{"formula": "V2CoSe4", "sg": "C2/m, #12", "xc": "DFT (r2SCAN)", "remark": "the magnetic order is undecided", "max. atomic moment [Bohr magnetons]": 2.27, "saturation magnetisation μ_0M_s [T]": 0.00, "lowest energy among non-FM spin configurations, referenced to FM [meV per magnetic atom]": -11}
{"formula": "FeF3", "sg": "C2, #5", "xc": "r2SCAN+U", "max. atomic moment [Bohr magnetons]": 4.07, "saturation magnetisation μ_0M_s [T]": 0.21, "lowest energy among non-FM spin configurations, referenced to FM [meV per magnetic atom]": -122.3, "experiment": "FeF3 (R-3c): saturation magnetisation = 0.004 T (300 K, weak net moment of antiferromagnet); FeF3 (pyrochlore, Fd-3m): ordered moment = 3.32 μB (for Fe, neutron diffraction)"}
{"formula": "Fe2OF3", "sg": "C2/m", "xc": "r2SCAN+rVV10", "max. atomic moment [Bohr magnetons]": 3.61, "saturation magnetisation μ_0M_s [T]": 0.02, "magnitude of the spin polarisation of the Fermi-level density of states [%]": 23, "lowest energy among non-FM spin configurations, referenced to FM [meV per magnetic atom]": -171}
{"formula": "Co2RbO4", "sg": "P21/m, #11", "xc": "DFT (r2SCAN)", "remark": "the magnetic order is undecided", "max. atomic moment [Bohr magnetons]": 0.41, "saturation magnetisation μ_0M_s [T]": 0.13, "magnitude of the spin polarisation of the Fermi-level density of states [%]": 100, "lowest energy among non-FM spin configurations, referenced to FM [meV per magnetic atom]": 0.0}
{"formula": "Bi2SnYb2Li5", "sg": "I4mm, #107", "xc": "r2SCAN+rVV10", "max. atomic moment [Bohr magnetons]": 0.24, "saturation magnetisation μ_0M_s [T]": 0.01, "magnitude of the spin polarisation of the Fermi-level density of states [%]": 45, "lowest energy among non-FM spin configurations, referenced to FM [meV per magnetic atom]": -6.8}
{"formula": "V2K2O5", "sg": "Cc, #9", "xc": "r2SCAN+U", "max. atomic moment [Bohr magnetons]": 0.72, "saturation magnetisation μ_0M_s [T]": 0.16, "lowest energy among non-FM spin configurations, referenced to FM [meV per magnetic atom]": 10}
{"formula": "Pd2KCsF6", "sg": "Fm-3m, #225", "xc": "hybrid DFT (HSE06)", "max. atomic moment [Bohr magnetons]": 1.38, "saturation magnetisation μ_0M_s [T]": 0.00}
{"formula": "GdLaNa2Te4", "sg": "P2/m, #10", "xc": "r2SCAN+rVV10", "max. atomic moment [Bohr magnetons]": 7.03, "saturation magnetisation μ_0M_s [T]": 0.00, "lowest energy among non-FM spin configurations, referenced to FM [meV per magnetic atom]": -1}
{"formula": "PtNi", "sg": "R-3m, #166", "xc": "DFT (r2SCAN)", "max. atomic moment [Bohr magnetons]": 1.02, "saturation magnetisation μ_0M_s [T]": 0.50, "magnitude of the spin polarisation of the Fermi-level density of states [%]": 41, "lowest energy among non-FM spin configurations, referenced to FM [meV per magnetic atom]": 83, "experiment": "Ni0.5Pt0.5 (alloy, Fm-3m): ordered moment = 0.28 μB (for Ni, magnetic diffuse neutron scattering), saturation moment per atom = 0.22 μB (average moment per atom)"}
{"formula": "CoAsO4", "sg": "P312, #149", "xc": "r2SCAN+U", "remark": "the magnetic order is undecided", "max. atomic moment [Bohr magnetons]": 2.72, "saturation magnetisation μ_0M_s [T]": 0.00, "magnitude of the spin polarisation of the Fermi-level density of states [%]": 0.0, "lowest energy among non-FM spin configurations, referenced to FM [meV per magnetic atom]": -3}
{"formula": "V2MgF6", "sg": "P1, #1", "xc": "r2SCAN+U", "remark": "the magnetic order is undecided", "max. atomic moment [Bohr magnetons]": 2.30, "saturation magnetisation μ_0M_s [T]": 0.32, "lowest energy among non-FM spin configurations, referenced to FM [meV per magnetic atom]": -21}
{"formula": "MoFeI5", "sg": "Cmme, #67", "xc": "DFT (r2SCAN)", "remark": "the magnetic order is undecided", "max. atomic moment [Bohr magnetons]": 3.47, "saturation magnetisation μ_0M_s [T]": 0.00, "lowest energy among non-FM spin configurations, referenced to FM [meV per magnetic atom]": -85}
{"formula": "CrCuF6", "sg": "R-3, #148", "xc": "DFT (r2SCAN)", "max. atomic moment [Bohr magnetons]": 2.04, "saturation magnetisation μ_0M_s [T]": 0.13}
{"formula": "VO", "sg": "P63/mmc", "xc": "r2SCAN+U", "max. atomic moment [Bohr magnetons]": 2.11, "saturation magnetisation μ_0M_s [T]": 0.00, "lowest energy among non-FM spin configurations, referenced to FM [meV per magnetic atom]": -507.6}
{"formula": "Cs3Fe4(PO4)4", "sg": "P1", "xc": "DFT (r2SCAN)", "remark": "the magnetic order is undecided", "max. atomic moment [Bohr magnetons]": 3.48, "saturation magnetisation μ_0M_s [T]": 0.00, "magnitude of the spin polarisation of the Fermi-level density of states [%]": 2}
{"formula": "Mo2MnO7", "sg": "P63/m, #176", "xc": "r2SCAN+U", "max. atomic moment [Bohr magnetons]": 4.20, "saturation magnetisation μ_0M_s [T]": 0.00, "lowest energy among non-FM spin configurations, referenced to FM [meV per magnetic atom]": -3}
{"formula": "Fe2KF6", "sg": "Imm2, #44", "xc": "r2SCAN+U", "max. atomic moment [Bohr magnetons]": 4.06, "saturation magnetisation μ_0M_s [T]": 0.09, "lowest energy among non-FM spin configurations, referenced to FM [meV per magnetic atom]": -87}
{"formula": "Fe3Cu4YO12", "sg": "Im-3, #204", "xc": "DFT (r2SCAN)", "max. atomic moment [Bohr magnetons]": 2.90, "saturation magnetisation μ_0M_s [T]": 0.44, "magnitude of the spin polarisation of the Fermi-level density of states [%]": 49, "lowest energy among non-FM spin configurations, referenced to FM [meV per magnetic atom]": 22}
{"formula": "AlNiF6", "sg": "P4/mmm, #123", "xc": "r2SCAN+U", "remark": "the magnetic order is undecided", "max. atomic moment [Bohr magnetons]": 1.12, "saturation magnetisation μ_0M_s [T]": 0.12, "magnitude of the spin polarisation of the Fermi-level density of states [%]": 100, "lowest energy among non-FM spin configurations, referenced to FM [meV per magnetic atom]": 0.0}
{"formula": "BeMnTa", "sg": "Cmcm, #63", "xc": "DFT (r2SCAN)", "max. atomic moment [Bohr magnetons]": 2.44, "saturation magnetisation μ_0M_s [T]": 0.00, "magnitude of the spin polarisation of the Fermi-level density of states [%]": 0.0, "lowest energy among non-FM spin configurations, referenced to FM [meV per magnetic atom]": -175}
{"formula": "Co2Mn2O8H3", "sg": "Pm, #6", "xc": "DFT (r2SCAN)", "max. atomic moment [Bohr magnetons]": 3.19, "saturation magnetisation μ_0M_s [T]": 0.00, "lowest energy among non-FM spin configurations, referenced to FM [meV per magnetic atom]": -41}
{"formula": "V2CaNaSe4", "sg": "P2/m, #10", "xc": "r2SCAN+rVV10", "remark": "the magnetic order is undecided", "max. atomic moment [Bohr magnetons]": 2.34, "saturation magnetisation μ_0M_s [T]": 0.35, "magnitude of the spin polarisation of the Fermi-level density of states [%]": 100, "lowest energy among non-FM spin configurations, referenced to FM [meV per magnetic atom]": 1}
{"formula": "Ru4CeSi4", "sg": "I4/mmm, #139", "xc": "DFT (r2SCAN)", "max. atomic moment [Bohr magnetons]": 0.64, "saturation magnetisation μ_0M_s [T]": 0.00, "magnitude of the spin polarisation of the Fermi-level density of states [%]": 0.0, "lowest energy among non-FM spin configurations, referenced to FM [meV per magnetic atom]": -15}
{"formula": "V3Sc2Si4", "sg": "P21/c, #14", "xc": "DFT (r2SCAN)", "max. atomic moment [Bohr magnetons]": 0.57, "saturation magnetisation μ_0M_s [T]": 0.00, "magnitude of the spin polarisation of the Fermi-level density of states [%]": 0.0}